DFT results

- Sc$_{3}$H$_{2}$FBr$_{3}$I$_{3}$ (Cm, monoclinic): rVV10 V/N 22.5 Å³ per atom
- AlB$_{3}$P$_{4}$ (Cm, monoclinic), -0.8% biaxial strain in the (010) plane: CHGNet 0.3.0 (machine-learned potential) V/N 13.6 Å³ per atom
- Li$_{2}$NaTa$_{3}$O$_{9}$ (P$\bar{3}$m1, trigonal): MACE-MPA-0+D3(BJ) (machine-learned potential) V/N 12.4 Å³ per atom
- Sr$_{2}$Au$_{2}$NiO$_{2}$Se$_{2}$ (I4/mmm, tetragonal): MS-PBEl (remark: doubtful) V/N 18.0 Å³ per atom
- Rb$_{3}$AuI$_{2}$ (Immm, orthorhombic): r2SCAN meta-GGA V/N 48.0 Å³ per atom
- Cu$_{2}$CdSiS$_{4}$ (Pmn2$_{1}$, orthorhombic), +0.75% uniaxial strain along [010]: SevenNet-0 (machine-learned potential) V/N 19.6 Å³ per atom [measured: unstrained Cu2CdSiS4 (Pmn21): volume = 19.24 Å³/atom (diffraction)]
- B2 TiRu (Pm-3m): optB86b-vdW V/N 14.3 Å³ per atom [measured: volume = 14.47 Å³/atom (diffraction)]
- Zr4PtGa (I422): MS-PBEl V/N 20.2 Å³ per atom